Benchmark for trigonal Cr5S6

Density. Calculations give 4.11 g/cm³ with r²SCAN. In the lab it is 4.26 g/cm³ (trigonal) and 4.261 g/cm³ (x-ray).

Net moment. Calculations give 0.309 μB/atom with r²SCAN. In the lab it is 0.05 μB (saturation moment per atom, ordered NiAs type, maximum value, in ferrimagnetic state above 158 K).

Volume. Calculations give 16.62 Å³/atom with r²SCAN. Measurements give 16.21 Å³/atom (diffraction).